First-principles data

compound & space group & theory & bulk modulus [GPa] & observed \\
\hline
V2ZnB2 & P-6m2 & GGA-PBE & 165 & - \\
NaH (sodium hydride) & F-43m & GGA-PBE & 17 & NaH (Fm-3m): bulk modulus = 19.4 GPa (powder, high-pressure X-ray diffraction) \\